DFT results

formula, symmetry, system, method, result, lab value
cubic Rb2AgSbCl6, -, same cell size and shape as Cs2AgSbCl6, PBEsol, calculated band gap 1.13 eV, -
monoclinic VZnAs, C2, -, MACE-MPA-0 (machine-learned potential), formation energy -0.06 eV/atom, -
trigonal Nb2W2S7Se, P3m1, -, rev-vdW-DF2, density of states within about 0.4 eV of the Fermi level 0.363 states/eV per atom, -
Be2YNbSi2, P-3m1, -1% biaxial strain in the (0001) plane, PBEsol, strain normal to the (0001) plane 0.678 %, -
cubic CrNbN2, Fd-3m, -, HSE06, largest spin moment on one atom 2.367 μB, -
orthorhombic Ni10Zn3Si3, Amm2, "under biaxial strain of +1.5% in the (010) plane, other dimensions fixed", LDA, density of states within about 0.4 eV of the Fermi level 0.538 states/eV per atom, -
delafossite PdCoO2, R-3m, "-4.5% uniaxial strain along [1-100], other dimensions held", PBE, "mean Fermi velocity 4.876 10⁵ m/s; energy relative to the unstrained cell 21.75 meV/atom; uniaxial stress, positive in tension -15.30 GPa", -
tetragonal MgZnO2, P4/mmm, +1% (001) biaxial strain, GW (G0W0 from PBE), calculated smallest direct gap 3.958 eV, "MgZnO2 (alloy, P63mc): band gap = 4.5 eV (film)"
tetragonal potassium iron(II) fluoride, P4/mmm, "[001], [110] shear strain component = +4.5%", PBEsol, net magnetic moment 0.00 μB/atom, -
monoclinic La2AlLuO6, Pm, -, SevenNet-0 (machine-learned potential), volume 16.7 Å³/atom, -
Fe2Pt3Pd3, P4mm, on the lattice of Fe2Pt3Ni3, PBE, density of states within about 0.2 eV of the Fermi level 0.995 states/eV per atom; spin polarisation near the Fermi level -46.04 %; largest spin moment on one atom 3.067 μB, -
orthorhombic W3MoSe8, Pmm2, -, rev-vdW-DF2, hole mass (harmonic mean over directions) 0.936 m_e, -